DFT results

When Cs2RbHgH4F (space group I4/mcm) is calculated with r2SCAN+rVV10, the formation energy is -0.81 eV/atom.

We ran GGA-PBE on Ba2Ga2H9F (space group R3) and found that its volume is 13.7 Å³/atom.

When trigonal InRbSi2S6 (space group P32, no. 145) is calculated with HSE, the computed least direct gap is 3.98 eV.

We ran r2SCAN+rVV10 on wurtzite MgS (space group P63mc, no. 186) (remark: without LO-TO splitting) and found that its highest zone-center phonon is 344 cm-1. In the lab, MgS (Fm-3m) shows a highest zone-centre phonon of 240 cm⁻¹ (infrared spectroscopy).

When orthorhombic KOH (space group Cmc21, no. 36) is calculated with HSE, the computed band gap is 5.60 eV.

When LiCaSb (space group Pnma) is calculated with DD-RSH-CAM with spin-orbit coupling, the computed excess of the least direct gap over the band gap by DD-RSH-CAM is 0.00 eV.

We ran GGA-PBEsol on orthorhombic AcLuS3 (space group Pnma, no. 62) and found that its formation energy is -2.18 eV/atom.

We ran PBEsol, from the optical spectrum on BaNi2Sb2 (space group I4/mmm) (wavelength: 633, thickness: 10) and found that its plasma energy of the free electrons is 4.22 eV.

We ran r²SCAN on Mg(N3)2 (space group Pnnm) and found that its static dielectric constant is 5.2.

We ran DD-r2SCANH with spin-orbit coupling on tetragonal Ta2O3F4 (space group P4/m, no. 83) and found that its excess of the least direct gap over the band gap by DD-r2SCANH is 0.43 eV.

We ran r²SCAN on tetragonal Zn2AuRh (space group P4/mmm, no. 123) and found that its density is 12.43 g/cm³, its energy above competing phases is 23 meV/atom, its cohesive energy is 3.33 eV/atom and its states at Fermi level is 0.32 per eV per atom.

We ran linear response in PBEsol on rhombohedral La2CCl (space group R-3m, no. 166) and found that its electron-phonon coupling λ is 0.39.